[HSE06@PBE] CdZnO2 (No. 26), (010) surface plane, 18.2 Å film: calculated bandgap = 1.47 eV
[rev-vdW-DF2] BaAl2Te4 (I422), (100) surface, 16.9 Å film: valence band maximum below the vacuum level = 5.44 eV
[SevenNet-l3i5 (machine-learned potential)] Ag2GaAlO4 (No. 164), (11-20) surface plane, 7.4 Å film: surface energy = 0.91 J/m²
[HSE06@PBE] Hf2ZrSe6 (No. 12), neutral antisite zirconium on the hafnium sublattice, 27-atom cell: calculated largest gap near EF = 1.215 eV, calculated E_LUMO − E_HOMO = 1.215 eV
[LDA] Pd3Hg (P63/mmc): mean atomic volume = 15.2 Å^3/atom
[PBE+D3(BJ)] CuPt-type Ga2AsSb, (11-20) surface plane, 4.2 Å film: valence band maximum below the vacuum level = 5.03 eV
[GGA-PBE] hcp Lu, (0001) surface plane, 13.7 Å film: mean density of states in a window of roughly ±0.2 eV centred on EF = 2.305 states/eV per atom
[GGA-PBEsol] Zr4Ru2N (Fd-3m), neutral Zr vacancy (6-fold site), 28-atom cell, from the pure elements: formation energy E_f = 3.10 eV
[r²SCAN] YB6 (Pm-3m), Zr substituting for Y, 1 in 4: mean density of states in a window of roughly ±0.4 eV centred on EF = 0.120 states/eV per atom
[HSE] LuScTaNbO8 (P2): calculated bandgap = 5.31 eV
[r²SCAN] NbSn2S4Se2 (No. 8): mean density of states in a window of roughly ±0.2 eV centred on EF = 0.219 states/eV per atom
[GGA-PBE] Pb2ZrTiO6 (No. 25) (remark: doubtful): effective mass of electrons = 1.15 m0
[GGA-PBEsol] ZrSiC2 (No. 186): effective mass of electrons = 0.21 m0
[AM05] ZnCdAl4O8 (No. 216): mean atomic volume = 10.1 Å^3/atom
[HSE] PbCdS2 (No. 31), (100) surface plane, 7.7 Å film: calculated Eg (direct) = 2.423 eV
[r²SCAN] Ag4GeCS6 (No. 8), (010) surface plane, 5.9 Å film: CBM depth below vacuum = 4.60 eV
[GGA-PBEsol] Al2CS (No. 160), (11-20) surface plane, 5.2 Å film (remark: doubtful: it includes the strain energy of another functional's geometry): surface energy = 1.44 J/m²
[GGA-PBEsol] MoGeSi (No. 107), silicon-site gallium, 1 in 9: cell length a = 3.248 Å, lattice parameter c = 8.055 Å, average bond length at the dopant site (10 nearest neighbors) = 2.686 Å, volumetric strain based on volume per atom = 0.650 %
[GGA-PBEsol] Ge2Si (Imma), (100) surface, 5.9 Å film, hydrogen-capped: CBM depth below vacuum = 3.23 eV
[PBEsol+D3(BJ)] Sn2S3Se (No. 8), 2D form, 1 layer (remark: doubtful): valence band maximum below the vacuum level = 6.25 eV
[r²SCAN] corundum-type In2O3, (0001) surface plane, 9.8 Å film: CBM depth below vacuum = 4.60 eV; vs expt.: In2O3 (Ia-3): electron affinity = 4.3 eV
[HSE] SiS2, 2D form: CBM depth below vacuum = 2.75 eV
[GGA-PBE] Pd4S (No. 114), (100) surface plane, 7.7 Å film: work function Φ = 4.65 eV
[PBE+D3(BJ)] Hf2Sn2Se7S (Cm): mean atomic volume = 25.0 Å^3/atom
[HSE] In3PAs2 (No. 44), (100) surface plane, 6.4 Å film: calculated bandgap = 1.06 eV; vs expt.: bulk In3PAs2 (alloy, F-43m): band gap = 0.7 eV (0 K, transmission edge and photoluminescence)
[MACE-MPA-0 (machine-learned potential)] HfTiO4 (No. 4): heat of formation = -3.41 eV per atom; vs expt.: HfTiO4 (orthorhombic alpha-PbO2 type, disordered, Pbcn): formation enthalpy = -2034 kJ/mol (powder, 298 K, oxide-melt solution calorimetry with tabulated oxide enthalpies)
[GGA-PBE] CoCu (No. 187), (11-20) surface plane, 7.5 Å film: calculated bandgap = 0.00 eV
[RPBE] ZrO2 (No. 68), oxygen-site nitrogen, under -3.6% of biaxial strain in the (110) plane, 25% N: calculated largest gap near EF = 1.998 eV, calculated E_LUMO − E_HOMO = 0.000 eV; vs expt.: undoped ZrO2 (phase not stated): band gap = 5.8 eV (indirect)
[EAM (force field)] hcp Ru (P63/mmc), (10-10) surface, 11.8 Å film: surface energy = 2.93 J/m²
[GGA-PBEsol] β-ZrSi (No. 63): heat of formation = -1.03 eV per atom; vs expt.: ZrSi (phase not stated): formation enthalpy = -154.81 kJ/mol (298 K)
[GGA-PBE] CrTaO4 (No. 65), (010) surface plane, 13.1 Å film: work function Φ = 5.10 eV
[r²SCAN] Sb2Te3 (No. 166), 2D form, 2 layers: valence band maximum below the vacuum level = 4.66 eV